With the RPA on formation and cohesion (on r2SCAN's orbitals), we obtain for As₂TeSe₂ (Pmn2₁, orthorhombic) (remark: from grey As) a formation energy in the random phase approximation of -0.09 eV per atom. Calculations on Cu3Au-type MnZn₃ with the RPA on formation and cohesion (on r2SCAN's orbitals) (remark: from α-Mn) yield a formation energy in the random phase approximation of -0.06 eV per atom. With the RPA on formation and cohesion (on r2SCAN's orbitals), we obtain for SrTi(BO3)2 (R-3) (remark: from hcp Ti) a formation energy in the random phase approximation of -3.029 eV per atom. With the RPA on formation and cohesion (on r2SCAN's orbitals), we obtain for SbAsSe₃ (P2₁/c, monoclinic) a formation energy in the random phase approximation of -0.20 eV per atom and a RPA cohesive energy of 2.73 eV per atom. With the RPA on formation and cohesion (on r2SCAN's orbitals), we obtain for Ca4P2O (I4/mmm) a formation energy in the random phase approximation of -1.85 eV per atom and a RPA cohesive energy of 4.04 eV per atom. Calculations on LaPt6Ga4 (P-6m2) with the RPA on formation and cohesion (on r2SCAN's orbitals) yield a formation energy in the random phase approximation of -0.836 eV per atom. Calculations on BaSn (Cmcm, orthorhombic) with the RPA on formation and cohesion (on r2SCAN's orbitals) (remark: from white Sn) yield a formation energy in the random phase approximation of -0.839 eV per atom. With the RPA on formation and cohesion (on r2SCAN's orbitals), we obtain for As₂Te₂S (R-3m, rhombohedral) a formation energy in the random phase approximation of -0.03 eV per atom and a RPA cohesive energy of 2.59 eV per atom. Calculations on Mn₇Fe (Fm-3m, cubic) with the RPA on formation and cohesion (on r2SCAN's orbitals) (remark: from α-Mn) yield a formation energy in the random phase approximation of 0.057 eV per atom. With the RPA on formation and cohesion (on r2SCAN's orbitals), we obtain for SrCa₂Sb₂ (P-3m1, trigonal) a formation energy in the random phase approximation of -1.18 eV per atom and a RPA cohesive energy of 3.20 eV per atom. With the RPA on formation and cohesion (on r2SCAN's orbitals), we obtain for Zr₂ZnC (P6₃/mmc, hexagonal) (remark: from hcp Zr) a formation energy in the random phase approximation of -0.582 eV per atom. When PrNi (Cmcm) is measured, the formation enthalpy is -56.2 kJ/mol (by direct synthesis calorimetry). Calculations on PrNi (Cmcm, orthorhombic) with the RPA on formation and cohesion (on r2SCAN's orbitals) yield a formation energy in the random phase approximation of -0.32 eV per atom. With the RPA on formation and cohesion (on r2SCAN's orbitals), we obtain for LiScF4 (Pbcn) a formation energy in the random phase approximation of -3.83 eV per atom and a RPA cohesive energy of 5.21 eV per atom. Calculations on Ca₂InSbO₆ (R3, rhombohedral) with the RPA on formation and cohesion (on r2SCAN's orbitals) (remark: from fcc In) yield a formation energy in the random phase approximation of -2.43 eV per atom. With the RPA on formation and cohesion (on r2SCAN's orbitals), we obtain for NaRhPb2 (Cmcm) a formation energy in the random phase approximation of -0.13 eV per atom and a RPA cohesive energy of 3.30 eV per atom. Calculations on strontium thiocyanate (Sr(SCN)₂) (C2/c, monoclinic) with the RPA on formation and cohesion (on r2SCAN's orbitals) yield a formation energy in the random phase approximation of -0.54 eV per atom and a RPA cohesive energy of 4.93 eV per atom.